DFT results

PBE gives a (11-20) slab of AlGaO3 (No. 148) (film thickness 4.9 Å) a surface energy σ of 1.5 J m-2.
r²SCAN predicts that NbTaO4 (No. 47) has a DOS within ~0.4 eV of EF of 0.387 states/eV per atom.
PBEsol gives In3PAsSb (Imm2) a lowest zone-center optical phonon frequency (negative if imaginary) of 38.57 1/cm.
r²SCAN predicts that Al4Mg3 (No. 12) has a DOS within ~0.4 eV of EF of 0.369 states/eV per atom.
PBEsol predicts that a neutral Se vacancy (site 4 of 4) in Cd3SSe2 (Cm) (24-atom cell, from the pure elements) has a defect formation enthalpy ΔHf of 2.5 eV.
PBEsol gives ZrNbN2 (P3m1) a lattice parameter a of 3.042 Å and a lattice parameter c of 5.515 Å.
PBEsol gives a (111) slab of fcc copper (film thickness 10.3 Å) a DOS within ~0.2 eV of EF of 0.316 states/eV per atom.
PBE predicts that Ni2PtFe3 (C2/m) has a ΔEf of -0.1 eV atom⁻¹.
PBE predicts that a free-standing 2D crystal of Mo2Se3Te (No. 26) (1 monolayer) (remark: doubtful: it includes the strain energy of another functional's geometry) has a ΔEf of -0.6 eV atom⁻¹.
PBEsol predicts that the (001) surface of orthorhombic PtSi (Pnma) (11.8 Å film) has a WF of 4.8 eV. In the lab, PtSi (Pnma) shows a work function of 5.4 eV (300 K).
HSE06 gives a (11-20) slab of Si2GeSn (No. 160) (4.1 Å film with H-terminated surfaces) an E_vac − E_VBM of 5.4 eV.
PBE+D3(BJ) predicts that a free-standing 2D crystal of MoWS3Se (No. 8) (2-layer stack) (remark: doubtful) has a conduction band minimum below the vacuum level of 4.5 eV.
PBE+D3(BJ) predicts that a neutral native magnesium interstitial in Zn3MgO4 (No. 38) (calculated in a cell of 32 atoms) has a calculated widest band gap in the vicinity of the Fermi level of 1.296 eV and a calculated energy separation between the highest filled and lowest empty states of 1.296 eV. In experiments on Mg0.25Zn0.75O (alloy, wurtzite, P63mc), the band gap is 3.8 eV (film, 300 K, optical absorption).
PBEsol predicts that a (110) slab of NiPtMnFe3 (No. 99) (film thickness 7.2 Å) (remark: doubtful) has a total magnetic moment per atom of 1.5 μB per atom.
PW91 gives a substitutional zirconium impurity at the hafnium site in cubic Laves phase Zn2Hf (substitution level 1/8) (remark: doubtful: it includes the strain energy of another functional's geometry) an energy of substitution of -0.2 eV.
PBE predicts that a (010) slab of In2Cu (No. 12) (film thickness 8.9 Å) has a ⟨dNN⟩ of 2.644 Å, a separation of the film's two opposite outermost atomic planes of 7.211 Å and a shortest interatomic distance of 2.572 Å.
PBE+D3(BJ) gives a free-standing 2D crystal of Sb4SSe2Te3 (No. 8) (2-layer stack) (remark: doubtful) an E_vac − E_VBM of 4.6 eV.
PBE+D3 predicts that PbSnI6 (R3) has a harmonic mean of the directional hole effective masses of 1.086 m₀, a VRH shear modulus G of 5.16 GPa, a Hill-averaged Young's modulus of 13.44 GPa, a C11 of 19.25 GPa and a C12 of 7.55 GPa.
PBEsol predicts that a (110) slab of gold (No. 225) (film thickness 4.3 Å) has a WF of 5.3 eV. Experiment gives it a work function of 5.37 eV (fcc, (110) face).
PBEsol predicts that GaIn4Sb5 (No. 44) has an average volume per atom of 33 A^3/atom.
PBE predicts that a neutral vacancy on the titanium sublattice in AlTaTiC (No. 186) (pure-element reservoirs, 32-atom supercell) has a defect formation enthalpy ΔHf of 4.8 eV.
PBE+D3(BJ) predicts that a substitutional phosphorus impurity at the selenium site (site 2 of 2) in In4TeSe2S (No. 156) (P doping level: 25%) has a lattice parameter a of 4.074 Å, a lattice parameter c of 16.42 Å, a mean distance between the dopant and its 3 nearest neighbours of 2.498 Å and a relative change in mean atomic volume of -1.092 %.
PBE gives Sn4Cu3Co (No. 164) a DOS within ~0.2 eV of EF of 0.407 states/eV per atom.
PBE predicts that a neutral vacancy on the sulfur sublattice (6-fold site) in Nb3S4 (No. 176) (calculated in a cell of 28 atoms) (remark: doubtful) has a DOS within ~0.4 eV of EF of 0.417 states/eV per atom.
SevenNet-l3i5 (machine-learned potential) gives a (110) slab of NiTaSi (No. 216) (film thickness 9.9 Å) a surface energy σ of 1.9 J m-2.
PBEsol predicts that a neutral hydrogen interstitial defect in Sn2S3Se (No. 46) (pure-element reservoirs, 24-atom supercell) (remark: doubtful: it includes the strain energy of another functional's geometry) has a defect formation enthalpy ΔHf of 0.2 eV.
HSE06@PBE predicts that a neutral S vacancy (site 3 of 3) in Cd2Zn2S3Se (Pm) (32-atom cell) has a calculated widest band gap in the vicinity of the Fermi level of 2.613 eV and a calculated energy separation between the highest filled and lowest empty states of 2.613 eV.
PBEsol gives a (110) slab of TiCo (No. 221) (film thickness 8.3 Å) (remark: doubtful) a ⟨dNN⟩ of 2.446 Å, a separation of the film's two opposite outermost atomic planes of 6.350 Å and a shortest interatomic distance of 2.345 Å.
PBEsol gives a (110) slab of ZB gallium monoarsenide (film thickness 4.0 Å) a conduction band minimum below the vacuum level of 3.7 eV. Experiment gives it an electron affinity of 4.07 eV (single crystal, (110) face, photoelectric threshold minus gap).
PBE predicts that a neutral barium-on-strontium antisite defect in SrBaF2I2 (No. 74) (calculated in a cell of 24 atoms) has an average outward displacement of the defect's nearest neighbors of 0.059 Å and a max. displacement of host atoms of 0.102 Å.
r²SCAN predicts that a (010) slab of Sn2Pb3S5 (No. 12) (film thickness 11.7 Å) has a conduction band minimum below the vacuum level of 3.0 eV.
PBE+D3(BJ) gives In3Se2S (Cm) a lattice parameter a of 20.03 Å, a b-axis lattice constant of 3.975 Å, a lattice parameter c of 9.387 Å, a mass density of 5.278 g cm⁻³, a ⟨dNN⟩ of 2.594 Å and an interaxial angle β in the conventional cell of 115.9 deg.